Computed values

trigonal Ge5Si (P3m1), -1% (0001) biaxial strain by GFN1-xTB (tight binding) (remark: without LO-TO splitting) -> top zone-centre optical mode 330 cm-1
rhombohedral ordered Mg0.5Cd0.5CuO2 (R3m) by PET-OMat-S (machine-learned potential) (remark: without LO-TO splitting) -> top zone-centre optical mode 521 cm-1
rhombohedral CrAgSe2 (R3m) by DFT (PBE) (remark: without LO-TO splitting) -> top zone-centre optical mode 264 cm-1; vs measured: highest zone-centre phonon 263.7 cm⁻¹ (single crystal, in the basal plane, 14 K, infrared reflectivity)
WC-type MoN (P-6m2), -3% biaxial strain in the (10-10) plane, other dimensions held by DFT (PBEsol) (remark: without LO-TO splitting) -> top zone-centre optical mode 593 cm-1
trigonal ordered HgS0.5Se0.5 (P3m1), -1% (0001) biaxial strain by Stillinger-Weber (force field) (remark: without LO-TO splitting) -> top zone-centre optical mode 342 cm-1
rhombohedral AlCu2Ag (R3m) by PET-OMAD-S (machine-learned potential) (remark: without LO-TO splitting) -> top zone-centre optical mode 274 cm-1
Ti2MoPt (Fm-3m) by DFT (PBE) (remark: without LO-TO splitting) -> top zone-centre optical mode 258 cm-1
hexagonal VTaN2 (P-6) by PET-OMAD-S (machine-learned potential) (remark: without LO-TO splitting) -> top zone-centre optical mode 733 cm-1
orthorhombic ordered SnZr0.5Ti0.5O3 (Pmm2) by DFT (r2SCAN) (remark: without LO-TO splitting) -> top zone-centre optical mode 793 cm-1
wurtzite GaN, under uniaxial strain of -1.5% in the [0001] direction by PBE+D3(BJ) (remark: without LO-TO splitting) -> top zone-centre optical mode 684 cm-1; vs measured: unstrained GaN (P63mc): highest zone-centre phonon 692 cm⁻¹ (300 K, inelastic x-ray scattering)
trigonal ordered In0.5Ga0.25Al0.25O (P-3m1) by DFT (PBEsol) (remark: without LO-TO splitting) -> top zone-centre optical mode 700 cm-1
monoclinic ordered Ge0.75Si0.25 (C2/m), -1% (001) biaxial strain by PET-MAD-S 1.6 (machine-learned potential) (remark: without LO-TO splitting) -> top zone-centre optical mode 473 cm-1
tetragonal AgAuCa2Sb4 (P-4m2) by PET-OMat-S (machine-learned potential) (remark: without LO-TO splitting) -> top zone-centre optical mode 171 cm-1
CsMn2P2 (I4/mmm) by PET-OMat-S (machine-learned potential) (remark: without LO-TO splitting) -> top zone-centre optical mode 365 cm-1
half-Heusler NiScSb by DFT (PBEsol) (remark: without LO-TO splitting) -> top zone-centre optical mode 250 cm-1
rhombohedral Nb2CSi (R-3m) by PET-OMat-S (machine-learned potential) (remark: without LO-TO splitting) -> top zone-centre optical mode 621 cm-1